CrB-type ZrNi; DFT-PBEsol (remark: doubtful: it includes the strain energy of another functional's geometry); ΔHf -0.5 eV/atom; vs measured: formation enthalpy -101 kJ/mol (give or take 0.016, by direct synthesis calorimetry)
rhombohedral YLuSe₂F₂ (R3̄m); r2SCAN+SOC (remark: doubtful: it includes the strain energy of another functional's geometry); ΔHf -3.2 eV/atom
clinocervantite (SbO₂); DFT-PBEsol; ΔHf -1.4 eV/atom; vs measured: Sb2O4 (phase not stated): formation enthalpy -895.81 kJ/mol (298 K)
monoclinic ordered GeS₀.₂₅Se₀.₇₅ (Pm); vdW-DF-cx (remark: doubtful: it includes the strain energy of another functional's geometry); ΔHf -0.3 eV/atom
hexagonal Hf₂S (P6₃/mmc); DFT (LDA) (remark: doubtful: it includes the strain energy of another functional's geometry); ΔHf -1.2 eV/atom
cubic YSc₃Cu₄ (Im3̄m); DFT (LDA); ΔHf -0.2 eV/atom
hexagonal MgMn₆SnGe₅ (P6̄m2); DFT-PBEsol; ΔHf -0.2 eV/atom
orthorhombic Zr₄Sc₂GaTe₂ (Amm2); DFT (r2SCAN); ΔHf -0.8 eV/atom
trigonal MnPdTe₂ (P3̄m1); MACE-MPA-0 (machine-learned potential); ΔHf -0.3 eV/atom
cubic NaCd₂Ga (F4̄3m); r2SCAN+D4; ΔHf 0.0 eV/atom
alpha-quartz SiO₂; DFT-PBEsol (remark: doubtful: it includes the strain energy of another functional's geometry); ΔHf -2.8 eV/atom; vs measured: formation enthalpy -910.7 kJ/mol, or -3.1463 eV/atom (c II, 298.15 K, crystalline form stable below 848 K)
monoclinic CuSb₄AlTe₈ (C2/m); SevenNet-0 (machine-learned potential) (remark: doubtful: it includes the strain energy of another functional's geometry); ΔHf -0.2 eV/atom
rhombohedral Cd₂Zn₂SeTe₃ (R3m); SevenNet-l3i5 (machine-learned potential); ΔHf -0.5 eV/atom
HfTiGe2 (Amm2); DFT (LDA) (remark: doubtful: it includes the strain energy of another functional's geometry); ΔHf -0.5 eV/atom
Si6CSn5 (Cm); DFT-PBEsol (remark: doubtful: it includes the strain energy of another functional's geometry); ΔHf 0.3 eV/atom
orthorhombic Ni₃AgZn₄ (Cmmm); DFT-PBE (remark: doubtful: it includes the strain energy of another functional's geometry); ΔHf -0.2 eV/atom
orthorhombic PtPdGe₂ (Pmc2₁); BLYP (remark: doubtful: it includes the strain energy of another functional's geometry); ΔHf -0.2 eV/atom
monoclinic ordered NiGe₀.₅Si₀.₅ (P2₁); revPBE (remark: doubtful: it includes the strain energy of another functional's geometry); ΔHf -0.2 eV/atom
monoclinic Ga₂AlP₂As (Cm); DFT (LDA) (remark: doubtful: it includes the strain energy of another functional's geometry); ΔHf -0.5 eV/atom
triclinic Ga₂ScAlO₆ (P1); SevenNet-0 (machine-learned potential); ΔHf -2.5 eV/atom
SnPb2Si (P3m1); WC; ΔHf 0.4 eV/atom
rhombohedral ordered InP₀.₅Sb₀.₅ (R3m); DFT (r2SCAN); ΔHf -0.2 eV/atom
tetragonal YOI (P4/nmm), sheet, 1 monolayer; PBE+D3(BJ); ΔHf -2.9 eV/atom
orthorhombic MoVS₄ (Pmma); PBE+D3(BJ); ΔHf -1.0 eV/atom